| formula | symmetry | system | functional | remark | mean atomic volume [Å³/atom] | observed |
|---|---|---|---|---|---|---|
| SbAsP$_2$ | No. 8 | - | optB88-vdW | - | 26.4 | - |
| Ba$_2$CuO$_2$F | No. 166 | (0001) biaxial strain, ε = -1% | vdW-DF-cx | - | 21.4 | - |
| rubidium magnesium chloride (RbMgCl$_3$) | No. 221 | - | WC | - | 25.2 | RbMgCl3 (P63/mmc): volume = 25.54 Å³/atom (diffraction) |
| magnesium yttrium silicide (Mg$_2$YSi$_2$) | No. 123 | (001) biaxial strain, ε = -1.6% | DFT-r2SCAN | - | 19.6 | - |
| WMoGeSi3 | Cm | - | DFT-r2SCAN | - | 13.8 | - |
| gallium aluminum arsenide (GaAl$_2$As$_3$) | No. 119 | - | vdW-DF2 | - | 25.2 | - |
| cadmium gallium oxide (CdGa$_2$O$_4$) | No. 111 | (001) biaxial strain, ε = +1.2% | GFN1-xTB (tight binding) | - | 15.0 | - |
| ordered LiTa$_{0.75}$Nb$_{0.25}$O$_3$ | No. 229 | - | vdW-DF2 | - | 12.9 | - |
| ordered NbTiGe$_{0.5}$Si$_{0.5}$ | No. 99 | - | optB86b-vdW | - | 16.0 | - |
| Ba-Rh-Pd compound Ba$_2$RhPd | No. 160 | +0.75% uniaxial strain parallel to [1$\bar{1}$00] | DFT-r2SCAN | - | 38.1 | - |
| Ta2MoAsP2 | Amm2 | - | DFT-r2SCAN | - | 15.9 | - |
| Al$_5$N$_2$As$_3$ | No. 160 | - | optB88-vdW | - | 17.8 | - |
| zirconium manganese cobalt germanide (ZrMnCoGe) | No. 216 | (001) biaxial strain, ε = -1.5% | r2SCAN+rVV10 | - | 13.1 | - |
| calcium tin sulfide (CaSn$_2$S$_3$) | No. 164 | - | PET-MAD-S 1.6 (machine-learned potential) | - | 24.5 | - |
| In2Ga3N5 | I-4m2 | - | BEEF-vdW | - | 13.5 | - |
| hafnium tin selenide (Hf$_2$SnSe$_6$) | No. 164 | (0001) biaxial strain, ε = +1.5% | DFT (LDA) | - | 24.3 | - |
| strontium chromium carbide (SrCr$_2$C$_2$) | No. 139 | (001) biaxial strain, ε = -1% | vdW-DF-cx | - | 13.6 | - |
| K$_2$PdClBr$_3$ | No. 38 | - | DFT-PBEsol | - | 31.8 | - |
| Na$_2$HgSiTe$_4$ | No. 121 | - | vdW-DF3-opt2 | - | 35.6 | - |
| Cu2SnSiP4 | I-4 | - | MACE-MPA-0 (machine-learned potential) | - | 20.0 | - |
| indium aluminum nitride (InAl$_2$N$_3$) | No. 164 | +1% uniaxial strain parallel to [1$\bar{1}$00] | DFT-r2SCAN | - | 9.7 | - |
| WTiSiGe | No. 25 | - | DFT-r2SCAN | - | 15.2 | - |
| Sr-Bi compound Sr$_3$Bi$_2$ | No. 164 | - | DFT-PBEsol | - | 39.2 | - |
| Ba-Zn compound Ba$_2$Zn$_3$ | No. 71 | - | DFT-PBEsol | - | 27.9 | - |
| ordered PbSi$_{0.25}$Ge$_{0.75}$ | No. 25 | - | SOGGA | doubtful: it relaxed to a cell whose proportions differ from the given one's by over 8% | 28.8 | - |
| ordered Ge$_{0.25}$Si$_{0.75}$ | No. 59 | (001) biaxial strain, ε = -1.5% | Tersoff (force field) | - | 20.3 | - |
| ordered In$_{0.5}$Ga$_{0.5}$P$_{0.5}$Sb$_{0.5}$ | No. 25 | - | SG4 | - | 26.6 | - |
| Sr-Ti-Pt-Al compound SrTiPt$_2$Al | No. 119 | - | DFT-HSE06 | - | 20.2 | - |
| ordered Ge$_{0.125}$Si$_{0.875}$ | No. 115 | -3% uniaxial strain parallel to [001] | r2SCAN+rVV10 | - | 20.0 | - |
| rhombohedral rubidium lithium yttrium chloride RbLi2YCl6 | R-3, no. 148 | P = 6 GPa | MACE-MPA-0+D3(BJ) (machine-learned potential) | - | 22.9 | - |
| Ag5In | P-62m | - | SevenNet-0 (machine-learned potential) | - | 18.7 | - |
| Pt2Al | Fm-3m | - | vdW-DF3-opt2 | - | 16.1 | - |